Simulation summary

compound & symmetry & case & theory & remark & result & measured \\
\hline
HfNi₅ & Cmmm & -3% isotropic strain within the (100) plane & HISS & - & average volume per atom 11.4 Å3/atom & - \\
Ra2ZnSeO6 & Fm-3m & - & r²SCAN & - & average volume per atom 13.4 Å3/atom & - \\
CLiO₃ & R3̄c & - & MS2 & - & calculated electronic band gap 0.00 eV & - \\
B₂Ga₂O₇Sr & R32 & - & DD-RSH-CAM & - & calculated electronic band gap 8.48 eV & - \\
hexagonal molybdenum monophosphide & - & strained +0.75% in shear between [112̄0] and [11̄00] & r²SCAN & without LO-TO splitting & highest-frequency Γ mode without LO–TO splitting 410 1/cm & unstrained MoP (P-6m2): highest zone-centre phonon = 409 cm⁻¹ (single crystal, Raman at room temperature) \\
RbRhTe2 & R-3m & on the lattice of KRhTe2 & r²SCAN & without LO-TO splitting & highest-frequency Γ mode without LO–TO splitting 199 1/cm & - \\
NbO₆ScSr₂ & C2/m & - & MACE-MPA-0 (machine-learned potential) & without LO-TO splitting & highest-frequency Γ mode without LO–TO splitting 763 1/cm & - \\
Pt2AuCu & P4/mmm & on the lattice of Ni2AuCu & r²SCAN+SOC & - & DOS near EF (about ±0.2 eV) 0.704 states/eV per atom & - \\
Y₂Se₃ (diyttrium triselenide) & R3̄c & - & HSE06 & - & bulk modulus B0 63 GPa & - \\
In₃Ir₂Pd & P4/mmm & - & GGA-PBEsol & - & DOS near EF (about ±0.4 eV) 0.288 states/eV per atom; ω_max(Γ) of the simulation cell 194.3 1/cm & - \\
TiNi6In & P4/mmm & on the lattice of VNi6In & r²SCAN & - & ab-plane electron-phonon resistivity at 300 K 15.23 μΩ cm; c-axis ρe-ph at 300 K 19.94 μΩ cm; electron-phonon coupling constant λ 0.118; electronic mean free path ℓ at 300 K 13.32 nm & - \\
Al₂Co₂Ti & I4/mmm & at 2 gigapascals & optB86b-vdW & - & DOS near EF (about ±0.2 eV) 0.909 states/eV per atom; spin polarization near the Fermi level -23.45 %; largest on-site spin moment 1.247 Bohr magnetons & - \\
Br₅GaK₄ & I4 & +3% isotropic strain within the (001) plane & r²SCAN & - & lattice strain Δd/d0 of the (001) planes -0.704 % & - \\
Nb₄Ta₃ & I4/mmm & - & GGA-PBEsol & - & average volume per atom 17.6 Å3/atom & - \\
RbLi2ScAs2 & P-3m1 & - & LDA & - & formation energy per atom -0.91 eV per atom & - \\
SiSn & P6̄m2 & +0.8% isotropic strain within the (0001) plane & GGA-PBEsol & - & average volume per atom 27.2 Å3/atom & - \\
Cd₄S₄SeZn & R3m & - & Stillinger-Weber (force field) & - & shear modulus (VRH average) 40.23 GPa; VRH Young's modulus 99.78 GPa; elastic tensor component C11 120.9 GPa; elastic tensor component C12 36.92 GPa; elastic tensor component C13 33.75 GPa; elastic tensor component C33 125.1 GPa & - \\
Ag₄CaSr & Cm & - & LDA & - & DOS near EF (about ±0.4 eV) 0.377 states/eV per atom; CaAg₂–SrAg₂ mixing energy (Imma endmembers as reference) 6.890 meV/atom & - \\
Al₂Ga₂P₃Sb & R3m & - & r²SCAN+rVV10 & doubtful: it includes the strain energy of another functional's geometry & formation energy per atom -0.43 eV per atom & - \\
Co₅MnNi₂ & I4/mmm & lattice parameters set to MnCo₅Pt₂ values & r²SCAN+rVV10 & - & DOS near EF (about ±0.2 eV) 0.660 states/eV per atom; spin polarization near the Fermi level -53.33 %; largest on-site spin moment 3.701 Bohr magnetons & - \\
Al₈CuRuW₂ & P312 & - & HSE06 & doubtful: it includes the strain energy of another functional's geometry & formation energy per atom -0.10 eV per atom & - \\
CoCuZr₄ & Cmmm & - & HSE06 & - & lowest zone-centre optic mode frequency (negative when imaginary) 89.06 1/cm & - \\
La₂NiP₂ & I4/mmm & - & HSE06 & - & DOS near EF (about ±0.2 eV) 0.148 states/eV per atom & - \\
BiS₃Sb₂Sc₆ & C2/m & - & PET-MAD-S 1.6 (machine-learned potential) & - & average volume per atom 21.4 Å3/atom & - \\